{"formula": "Ge3SiC", "sg": "Cm", "xc": "DFT-PBEsol", "volume [Å³/atom]": 17.3}
{"formula": "InAl2GaAs2Sb2", "sg": "Cm", "xc": "DFT-r2SCAN", "volume [Å³/atom]": 27.3}
{"formula": "tetragonal calcium vanadium iridium germanide (CaVIrGe2)", "sg": "I-4m2, no. 119", "xc": "DFT-r2SCAN", "remark": "doubtful", "volume [Å³/atom]": 18.1}
{"formula": "TaW3", "sg": "Immm", "case": "-3% biaxial strain in the (100) plane", "xc": "PET-OMAD-S (machine-learned potential)", "volume [Å³/atom]": 15.6}
{"formula": "monoclinic Cu2CdPbS3Te", "sg": "Cm, no. 8", "xc": "HISS", "volume [Å³/atom]": 23.9}
{"formula": "rhombohedral scandium cobalt aluminum oxide (Sc2CoAlO6)", "sg": "R3, no. 146", "xc": "SevenNet-l3i5 (machine-learned potential)", "volume [Å³/atom]": 10.6}
{"formula": "KPH", "sg": "P1", "case": "+1.5% uniaxial strain along [100]", "xc": "DFT-r2SCAN", "volume [Å³/atom]": 25.5}
{"formula": "orthorhombic lanthanum copper nitride (La2CuN3)", "sg": "Immm, no. 71", "xc": "DFT-r2SCAN", "volume [Å³/atom]": 15.0}
{"formula": "trigonal tantalum chromium aluminum carbide (Ta3CrAl2C2)", "sg": "P3m1, no. 156", "xc": "SevenNet-l3i5 (machine-learned potential)", "volume [Å³/atom]": 13.8}
{"formula": "trigonal Fr3HI2", "sg": "P-3m1, no. 164", "xc": "r2SCAN+SOC", "volume [Å³/atom]": 52.4}
{"formula": "trigonal lead lanthanum selenide (PbLa2Se3)", "sg": "P-3m1, no. 164", "xc": "BLYP", "volume [Å³/atom]": 31.6}
{"formula": "monoclinic Hf2Ti2S5Se3", "sg": "Pm, no. 6", "xc": "rev-vdW-DF2", "volume [Å³/atom]": 21.5}
{"formula": "tetragonal intermetallic Pd4Ni4Pt", "sg": "I4/mmm, no. 139", "xc": "SevenNet-0 (machine-learned potential)", "volume [Å³/atom]": 13.6}
{"formula": "cubic intermetallic Ti3Sn", "sg": "Pm-3m, no. 221", "xc": "DFT (LDA)", "volume [Å³/atom]": 16.9}
{"formula": "D019 Ti3In", "case": "+0.5% uniaxial strain along [1-100]", "xc": "SevenNet-l3i5 (machine-learned potential)", "volume [Å³/atom]": 18.2}
{"formula": "tetragonal hafnium zirconium titanium arsenide (Hf6ZrTiAs2)", "sg": "P4/mmm, no. 123", "xc": "r2SCAN+D3(BJ)", "volume [Å³/atom]": 23.7}
{"formula": "orthorhombic intermetallic TiNbMoCu", "sg": "Pmmm, no. 47", "case": "+0.5% biaxial strain in the (001) plane", "xc": "SevenNet-l3i5 (machine-learned potential)", "volume [Å³/atom]": 15.8}
{"formula": "LaInHgS3", "sg": "Cmcm", "xc": "PET-OMAD-S+D3(BJ) (machine-learned potential)", "volume [Å³/atom]": 25.3}
{"formula": "orthorhombic intermetallic TaNiGa", "sg": "Cmcm, no. 63", "case": "-2% biaxial strain in the (010) plane", "xc": "DFT-r2SCAN", "volume [Å³/atom]": 14.0}
{"formula": "rhombohedral intermetallic Ca4ZnSn2", "sg": "R-3m, no. 166", "xc": "PET-OMat-S (machine-learned potential)", "volume [Å³/atom]": 31.0}
{"formula": "monoclinic tantalum palladium sulfide (Ta2PdS6)", "sg": "C2/m, no. 12", "case": "+2% biaxial strain in the (100) plane", "xc": "HSE06+D3(BJ)", "volume [Å³/atom]": 18.7, "experimental value": "unstrained Ta2PdS6 (C2/m): volume 19.25 Å³/atom (diffraction)"}
{"formula": "LaRuIrAsP", "sg": "C222", "xc": "DFT-r2SCAN", "volume [Å³/atom]": 18.8}
{"formula": "trigonal potassium hafnium chloride (KHf2Cl6)", "sg": "P-31m, no. 162", "xc": "DFT-r2SCAN", "volume [Å³/atom]": 27.6}
{"formula": "orthorhombic intermetallic TiNbNi2Al4", "sg": "Pmm2, no. 25", "xc": "DFT-PBEsol", "volume [Å³/atom]": 14.2}
{"formula": "tetragonal intermetallic Fe3Pt2Pd3", "sg": "P-4m2, no. 115", "xc": "DFT-r2SCAN", "volume [Å³/atom]": 14.2}
{"formula": "rhombohedral In4NSb3", "sg": "R3m, no. 160", "xc": "DFT-PBEsol", "volume [Å³/atom]": 29.5}
{"formula": "tetragonal molybdenum tin silicide (Mo6SnSi)", "sg": "P4/mmm, no. 123", "xc": "PET-MAD-S 1.6 (machine-learned potential)", "volume [Å³/atom]": 15.6}
{"formula": "tetragonal intermetallic TiNb5Al2", "sg": "P-4m2, no. 115", "xc": "vdW-DF2", "volume [Å³/atom]": 18.2}
{"formula": "SiGe2P4", "sg": "P21/m", "xc": "DFT-PBEsol", "volume [Å³/atom]": 22.4}
{"formula": "monoclinic lead tin oxide (Pb2Sn3O8)", "sg": "C2/m, no. 12", "xc": "SevenNet-l3i5 (machine-learned potential)", "volume [Å³/atom]": 16.2}
{"formula": "orthorhombic intermetallic NiAuIn", "sg": "Imma, no. 74", "case": "-0.8% uniaxial strain along [010]", "xc": "SevenNet-0 (machine-learned potential)", "remark": "doubtful: it relaxed to a cell whose proportions differ from the given one's by over 8%", "volume [Å³/atom]": 18.4}
{"formula": "GeCl4", "sg": "I-42m", "case": "at 6 GPa", "xc": "HSE06+D3", "volume [Å³/atom]": 22.1, "experimental value": "GeCl4 (P21/c) at ambient pressure: volume 29.76 Å³/atom (193 K, diffraction)"}